Simulation summary

Q: What does DFT-LDA give for MoNbHf$_2$N$_4$ (P-6m2) (+1% biaxial strain in the (0001) plane)?
A: The electronic DOS in a window of about ±0.2 eV centered on the Fermi energy is 0.448 states/eV per atom.

Q: What does AM05 give for TeSe$_2$ (P4$_3$2$_1$2) (+2% biaxial strain in the (110) plane, other dimensions held)?
A: The direction-averaged hole mass m$_h$ (harmonic mean) is 0.505 m₀.

Task: estimate the SevenNet-0 (machine-learned potential) result for ZrEuS$_2$F$_2$ (P4mm).
Answer: mean atomic volume 16.1 Å³/atom

Task: estimate the WC result for Zn$_3$ScC$_2$ (P6/mmm) (remark: doubtful).
Answer: electronic DOS in a window of about ±0.2 eV centered on the Fermi energy 0.428 states/eV per atom

Task: estimate the GGA-PBE result for CoFeMo$_4$B$_4$ (P4/m) (+1% biaxial strain in the (110) plane).
Answer: unit-cell parameter c 3.215 Å, density 8.522 g/cm³, mean nearest-neighbor separation 2.126 Å, minimum first-shell distance around Co 2.275 Å, distance from Co to its farthest first-shell neighbor 2.301 Å and strain perpendicular to the (110) plane -0.710 %

Q: What does HSE give for SrEu3O4 (Pm-3m)?
A: The magnetic moment is 2.62 Bohr magnetons per atom.

Q: What does GGA-PBE give for AlAgLi$_2$N$_2$ (Pmn2$_1$)?
A: The mean atomic volume is 10.7 Å³/atom.

Experiment gives CoSi2 (Fm-3m) a volume of 12.87 Å³/atom (diffraction).
Task: estimate the GFN1-xTB (tight binding) result for fluorite-type CoSi$_2$.
Answer: mean atomic volume 13.7 Å³/atom

Task: estimate the GGA-PBEsol result for ordered W$_{0.5}$Mo$_{0.5}$N (P-3m1) (+0.5% uniaxial strain along [0001]).
Answer: lattice parameter a 2.826 Å, unit-cell parameter c 5.730 Å, density 12.89 g/cm³, mean nearest-neighbor separation 2.169 Å, minimum first-shell distance around W 2.167 Å and distance from W to its farthest first-shell neighbor 2.167 Å

Q: What does GGA-PBEsol give for CrMoGe$_2$S$_2$ (P2/m) (+1.5% biaxial strain in the (001) plane)?
A: The lattice parameter a is 6.135 Å, the b-axis lattice constant is 2.862 Å, the unit-cell parameter c is 5.995 Å, the density is 5.701 g/cm³, the mean nearest-neighbor separation is 2.367 Å and the minimum first-shell distance around S is 2.231 Å.

Q: What does r²SCAN give for Ni$_3$Pd$_4$ (R-3m) (spins alternating (11-20) planes)?
A: The largest on-site spin moment is 1.138 μ_B.

Task: estimate the WC result for TlNaO (P6$_3$mc) (+1% biaxial strain in the (0001) plane).
Answer: calculated electronic band gap 0.91 eV

Q: What does GGA-PBEsol give for WMg$_3$S$_6$ (Fm-3m)?
A: The electronic DOS in a window of about ±0.2 eV centered on the Fermi energy is 0.525 states/eV per atom.

Q: What does GGA-PBEsol give for a nanosheet of GeS (+2.4% biaxial strain in its plane)?
A: The calculated electronic band gap is 1.53 eV.

Task: estimate the r²SCAN result for PdIrTi$_2$Si$_4$ (Pm) (-1.5% uniaxial strain along [010]).
Answer: mean atomic volume 14.5 Å³/atom

Task: estimate the PBE+U result for ZrCoKF$_7$ (Cmcm).
Answer: largest on-site spin moment 2.800 μ_B

Task: estimate the PBE+U result for V$_2$Ag$_3$SbO$_6$ (C2/m).
Answer: lattice parameter a 5.320 Å, b-axis lattice constant 9.206 Å, unit-cell parameter c 7.489 Å and conventional unit-cell parameter β 103.6 deg

Q: What does GGA-PBEsol give for La2ScFeO6 (R-3) (at 10 GPa)?
A: The largest on-site spin moment is 0.907 μ_B.

Task: estimate the PET-MAD-S 1.6 (machine-learned potential) result for Ga$_5$BN$_4$As$_2$ (P3m1).
Answer: G$_H$ 74.62 GPa, Young's modulus (Voigt–Reuss–Hill average) 190.0 GPa, elastic tensor component C$_{11}$ 238.9 GPa, elastic tensor component C$_{12}$ 86.68 GPa, elastic tensor component C$_{13}$ 78.54 GPa and elastic tensor component C$_{33}$ 294.6 GPa

Q: What does PBE+D3 give for AlCd$_2$AgS$_4$ (Pmn2$_1$) (+3% biaxial strain in the (001) plane) (remark: doubtful: it includes the strain energy of another functional's geometry)?
A: The energy relative to the unstrained structure is 10.06 meV per atom.

Task: estimate the vdW-DF-cx result for Ru$_2$SrBaO$_6$ (Amm2) (-0.5% uniaxial strain along [001]).
Answer: electronic DOS in a window of about ±0.2 eV centered on the Fermi energy 0.659 states/eV per atom, energy relative to the unstrained structure 0.129 meV per atom and uniaxial normal stress (compression negative) -0.811 GPa

Task: estimate the GGA-PBEsol result for Al$_2$Ga$_3$InP$_2$As$_4$ (P1) (P1 order with 43% unlike pairs).
Answer: enthalpy of formation -0.35 eV atom⁻¹

Q: What does GGA-PBEsol give for SnZr$_2$HfS$_8$ (I-4) (at 4 GPa)?
A: The lattice parameter a is 6.086 Å, the unit-cell parameter c is 12.66 Å, the density is 5.212 g/cm³, the mean nearest-neighbor separation is 2.458 Å, the minimum first-shell distance around Sn is 2.398 Å and the distance from Sn to its farthest first-shell neighbor is 2.398 Å.

Q: What does PET-OMAD-S (machine-learned potential) give for AlBaGe (P-6m2) (+1.5% biaxial strain in the (0001) plane)?
A: The energy relative to the unstrained structure is 4.504 meV per atom and the half-trace of the in-plane stress tensor (compression negative) is 1.671 GPa.

Task: estimate the GGA-PBE result for PdAg$_2$Br$_4$ (P4/mmm).
Answer: mean atomic volume 27.3 Å³/atom

Q: What does r²SCAN give for ordered Si$_{0.5}$Ge$_{0.25}$Sn$_{0.25}$ (P3m1) (-4.5% biaxial strain in the (0001) plane)?
A: The lattice parameter a is 3.849 Å, the unit-cell parameter c is 14.02 Å, the density is 4.570 g/cm³, the mean nearest-neighbor separation is 2.418 Å, the minimum first-shell distance around Sn is 2.575 Å and the distance from Sn to its farthest first-shell neighbor is 2.735 Å.

Q: What does GGA-PBE give for MoFeB (Fmmm) (+2% biaxial strain in the (001) plane)?
A: The electronic DOS in a window of about ±0.4 eV centered on the Fermi energy is 0.681 states/eV per atom, the largest on-site spin moment is 2.084 μ_B, the energy relative to the unstrained structure is 10.67 meV per atom and the half-trace of the in-plane stress tensor (compression negative) is 7.654 GPa.

Task: estimate the MACE-MPA-0+D3(BJ) (machine-learned potential) result for Sn$_2$Ge$_3$SiN$_8$ (C2).
Answer: lowest q = 0 optical phonon frequency ν$_{opt}$ (minus sign if imaginary) 99.17 cm-1

Experimentally, Zn2MgO3 (alloy, P63mc) has a band gap of 3.99 eV (film, optical transmission).
Q: What does DFT-LDA give for Zn$_2$MgO$_3$ (Cm)?
A: The calculated lowest direct band-gap energy E$_{dir}$ is 1.264 eV.

Q: What does AM05 give for NbTaLa$_2$O$_8$ (P2)?
A: The direction-averaged hole mass m$_h$ (harmonic mean) is 1.905 m₀.

Q: What does r²SCAN give for ordered AlP$_{0.75}$As$_{0.25}$ (R3m) (+4.5% shear strain between [0001] and [11-20])?
A: The direction-averaged hole mass m$_h$ (harmonic mean) is 0.357 m₀.

Task: estimate the GGA-PBEsol result for CeSrH$_6$ (R-3m) (+1.12% shear strain between [0001] and [1-100]) (remark: doubtful).
Answer: electronic DOS in a window of about ±0.2 eV centered on the Fermi energy 0.339 states/eV per atom and spin polarization near the Fermi level 58.06 %